Calculated properties

According to PBEsol, RuSnPb [Ima2] has a compression modulus of 120 GPa.
According to PET-OMat-S (machine-learned potential), Ni₂B [Fm-3m] has a compression modulus of 225 GPa. When Ni2B (I4/mcm) is measured, the bulk modulus is 236.8 GPa (powder, high-pressure X-ray diffraction).
At the PBEsol level, HgInPSe [R3m] shows a compression modulus of 59 GPa.
According to LDA, SnGeTe₃ [P-31m] has a compression modulus of 35 GPa.
According to PBEsol, HfTiCrSi₂ [Cmmm] has a compression modulus of 175 GPa.
According to MACE-MPA-0 (machine-learned potential), Pd₅AgSn₃ [P6₃/mcm] has a compression modulus of 113 GPa.
According to PET-OMat-S (machine-learned potential), La₃NiAl₅ [P-62m] has a compression modulus of 62 GPa.
According to MACE-MPA-0 (machine-learned potential), Ta₅W₄Pt [P4/mmm] has a compression modulus of 277 GPa.
According to SevenNet-l3i5 (machine-learned potential), Ba₃FeTa₂O₉ [P-3m1] has a compression modulus of 128 GPa.
At the PET-OMat-S (machine-learned potential) level, HfTa₂Co₄Ge₂Si₂ [Immm] shows a compression modulus of 195 GPa.
According to PBEsol, IrAu₈ [I4/mmm] has a compression modulus of 191 GPa.
At the PET-MAD-S 1.6 (machine-learned potential) level, Nb₃N₂ [R-3c] shows a compression modulus of 226 GPa.
At the PET-OMat-S (machine-learned potential) level, Nb₂Mo₃ [C2/m] shows a compression modulus of 219 GPa.
According to HSE06, V₂IrRh₅ [Amm2] has a compression modulus of 308 GPa.
At the PBEsol level, RaMnSbF [P4/nmm] (remark: not the ground state) shows a compression modulus of 44 GPa.
According to PET-MAD-S 1.6 (machine-learned potential), ZrMoN2 [Pnma] has a compression modulus of 259 GPa.
According to PET-OMat-S (machine-learned potential), HfZrMnSi₂ [C2/m] has a compression modulus of 153 GPa.
According to vdW-DF-cx, KHI₂ [I4/mcm] has a compression modulus of 12 GPa.
According to r2SCAN, La4RuCu3 [Pmm2] has a compression modulus of 54 GPa.
At the PBEsol level, Ni5Cu4 [I4/mmm] shows a compression modulus of 201 GPa.
According to PET-MAD-S 1.6 (machine-learned potential), Ti₂Pt₃ [Cmcm] has a compression modulus of 171 GPa.
At the PBEsol level, Ba₂SrAg [Pnma] shows a compression modulus of 14 GPa.
According to SevenNet-0 (machine-learned potential), WPd₃ [Pmmn] has a compression modulus of 210 GPa.
According to PET-OMat-S (machine-learned potential), KLi₂ScSb₂ [C2/m] has a compression modulus of 26 GPa.